Simulation summary

| Crystal | Space group | System | Method | Theoretical smallest direct gap [eV] | experiment |
|---|---|---|---|---|---|
| Sr2AlGeP | P21/m | - | HSE06 | 1.172 | - |
| hafnium germanate (HfGeO$_4$) | I4$_1$/amd | (100) facet, thickness t = 10.0 Å | HSE12s | 5.508 | - |
| aluminum vanadate (AlVO$_4$) | Cmcm | - | PBEsol | 3.115 | - |
| ScInS2 | - | (11-20) film, about 7 Å thick (on the ordered crystal's own axes) | HSEsol | 1.657 | - |
| MgAl2GeO6 | C2/c | (001) surface, 10.0 Å film | HSE06 | 4.447 | - |
| calcium pyrovanadate (Ca$_2$V$_2$O$_7$) | C2/m | - | GW (G0W0 from PBE) | 6.053 | Ca2V2O7 (P-1): band gap 2.67 eV (powder, UV-visible absorption edge) |
| ordered In$_{0.4}$Al$_{0.6}$Sb(010) surface | Imm2 | thickness t = 11.1 Å | sX-LDA | 1.388 | - |
| lithium azide (LiN3) | C2/m | - | HISS | 6.156 | - |
| F$_6$In$_2$Zr(010) surface | C2/m | thickness t = 3.9 Å | HSE12s | 4.731 | - |
| ordered BaS$_{0.25}$Se$_{0.75}$(11$\bar{2}$0) surface | R$\bar{3}$m | thickness t = 9.2 Å | HSE06 | 2.932 | - |
| Cs$_2$Se$_4$SrZn$_2$(110) surface | C2/m | thickness t = 12.2 Å | HSE12s | 2.972 | - |
| ordered AlP$_{0.6}$As$_{0.4}$(100) surface | C2 | thickness t = 17.6 Å | HISS | 1.619 | - |
| wurtzite CdSe | P63mc | - | PBEsol | 0.531 | band gap 1.75 eV (hexagonal) |
| Nb$_2$S$_{10}$Sn$_3$ | C2/m | ultrathin sheet, 2 ML | HSE06+D3(BJ) | 0.609 | - |
| ZrS2 | R-3m | sheet, 2 layers | N12 | 1.751 | - |
| Br$_3$CsIn(010) surface | P$\bar{1}$ | thickness t = 15.0 Å | TPSS | 2.985 | - |